tetragonal PuPt2Si2 [P4/nmm], (001) biaxial strain, ε = +0.5%
functional: vdW-DF2
remark: not the ground state
density of states within about 0.2 eV of the Fermi energy: 1.526 states/eV per atom
spin polarization near EF: 67.96 %
maximum spin magnetic moment on a single atom: 5.074 μ_B

tetragonal HfTaGe [P4/nmm], pressurized to 2.5 GPa
functional: LAK
theoretical band gap: 0.00 eV

monoclinic Ba2LaNbO6 [C2/m]
functional: r2SCAN
CBM effective mass: 0.81 m_e

corundum-type Mg4Ta2O9 [P-3c1], +2% biaxial strain in the (11-20) plane
functional: PBEsol
volume per atom: 11.0 Å³ per atom
measured: unstrained Mg4Ta2O9 (P-3c1): volume 10.82 Å³/atom (diffraction)

tetragonal CsBe4As3 [P4/mmm]
functional: PBEsol
C33: 76.65 GPa
C44: 34.58 GPa
isotropic Poisson ratio (VRH): 0.205
polycrystalline longitudinal sound velocity: 4.683 km s⁻¹
polycrystalline transverse sound velocity: 2.852 km s⁻¹
ΘD (elastic): 355.8 K

Ca2MgAuN [P4/mmm]
functional: SevenNet-l3i5 (machine-learned potential)
remark: without LO-TO splitting
maximum zone-center phonon frequency (no LO-TO splitting): 568 1/cm

Ti3PtS8 [P-3m1], on the lattice of Hf3PtS8
functional: HSE06+D3
theoretical band gap: 1.13 eV

V4N [Pm-3m], on the lattice of Mn4N
functional: SevenNet-0 (machine-learned potential)
bulk modulus B0: 531 GPa

tetragonal Ca3In2O6 [I4/mmm]
functional: MACE-MPA-0 (machine-learned potential)
remark: without LO-TO splitting
maximum zone-center phonon frequency (no LO-TO splitting): 638 1/cm

rhombohedral CsZnAs3O6 [R3]
functional: HSE06@PBE
theoretical lowest direct bandgap: 4.319 eV

cubic Ti5Ru3 [Im-3m]
functional: mBEEF
ΔEf: -0.63 eV per atom

antifluorite Mg2Ge [Fm-3m], +1% uniaxial strain along [001]
functional: LDA
median optical excitation energy: 2.627 eV